Computed values

Crystal	Symmetry	System	Theory	Remark	Result	experiment
ScAlO3	R32	-1.5% biaxial strain in the (11-20) plane	MACE-MPA-0+D3(BJ) (machine-learned potential)	-	volume per atom 9.9 Å3/atom	unstrained ScAlO3 (Pnma): volume 9.30 Å³/atom (293 K, diffraction)
Ba2SrPb3O9	Pm	-	vdW-DF-cx	-	mean density of states in a window of roughly ±0.4 eV centred on E_F 0.449 states/eV per atom	-
epsilon-iron monosilicide	P213	+1.6% equibiaxial strain in (001), other strain components zero	DFT-r2SCAN	without LO-TO splitting	maximum zone-center phonon frequency (no LO-TO splitting) 468 1/cm	unstrained FeSi (cubic B20, P213): highest zone-centre phonon 454 cm⁻¹ (single crystal, 4 K, far-infrared reflectivity)
Ga3B3N5As	P3m1	-2.4% (0001) biaxial strain	PBE+D3(BJ)	-	volume per atom 9.5 Å3/atom	-
W2S3Se	-	sheet, +3% biaxial strain in its plane	Stillinger-Weber (force field)	-	elastic strain energy 23.46 meV/atom; mean in-plane stress (σ_xx + σ_yy)/2 (negative in compression) 4.035 N/m	-
FeCoNi2	R-3m	-0.5% (0001) biaxial strain	SevenNet-l3i5 (machine-learned potential)	-	volume per atom 10.8 Å3/atom	-
Li2TiMoO6	Pmm2	-	DFT-PBE	-	volume per atom 12.6 Å3/atom	-
CPb3	P-4m2	-	DFT-PBEsol	-	mean density of states in a window of roughly ±0.2 eV centred on E_F 0.498 states/eV per atom; mean Fermi velocity ⟨v_F⟩ 6.425 10⁵ m/s	-
GaB3As2Sb2	P3m1	-	DFT-PBEsol	-	volume per atom 17.9 Å3/atom	-
TiO2	P3221	on the lattice of SnO2	r2SCAN0	-	computed E_gap 6.31 eV	unstrained TiO2 (phase not stated): band gap 3.05 eV (at T above 800 K)
Ag2O3	Fdd2	-1% uniaxial strain along [001]	PET-MAD-S 1.6 (machine-learned potential)	-	volume per atom 12.3 Å3/atom	unstrained Ag2O3 (Fdd2): volume 12.36 Å³/atom (diffraction)
NiHgF3	Pm-3m	-	MACE-MPA-0 (machine-learned potential)	-	v_L (polycrystal) 4.481 km/s; v_t (polycrystal) 2.193 km/s; Debye temperature from elastic constants 308.0 K	-
ordered SnHf0.5Zr0.5O3	P4/mmm	-	RPBE	-	ΔH_f -2.23 eV/atom	-
ordered Zn0.5Cd0.5CO3	R-3	-	DFT-HSE06	-	computed E_gap 5.38 eV	-
MnFe2Ga	I4/mmm	+1.5% biaxial strain in the (001) plane	DFT-PBEsol	-	net magnetization 0.00 μB per atom	-
Ag2ZnPbS4	I-42m	+2.4% (100) biaxial strain	DFT-PBEsol	doubtful	mean density of states in a window of roughly ±0.2 eV centred on E_F 0.277 states/eV per atom	-
ScInO3	R32	R32 configuration, 12% heteroatomic pairs	DFT-PBEsol	-	energy relative to the R3c ordering -13.30 meV/atom	-
CsCrP2Se7	C2	+1% [100] uniaxial strain, lateral dimensions fixed	MACE-MPA-0 (machine-learned potential)	-	elastic strain energy 0.429 meV/atom; uniaxial stress σ (positive in tension) 0.434 GPa	-
Y3Ni4In4	Immm	-	DFT-PBE	-	net magnetization 0.00 μB per atom	-
YScTaNbO8	P2	-2.4% uniaxial strain parallel to [001]	PET-OMat-S (machine-learned potential)	-	elastic strain energy 4.513 meV/atom; uniaxial stress σ (positive in tension) -4.727 GPa	-
VGeSi	Fdd2	+1.5% uniaxial strain along [100]	SCAN	-	mean density of states in a window of roughly ±0.2 eV centred on E_F 0.579 states/eV per atom	-
TiWO5	Amm2	+1.2% (001) biaxial strain	vdW-DF-C09	doubtful	mean density of states in a window of roughly ±0.2 eV centred on E_F 0.094 states/eV per atom	-
GaNbO4	Cmmm	+1.5% biaxial strain in the (001) plane, other dimensions held	HSE06@PBE	-	computed minimum direct band gap 3.438 eV	-
WMoS4	-	sheet	DFT-PBEsol	-	ionization potential 5.86 eV	-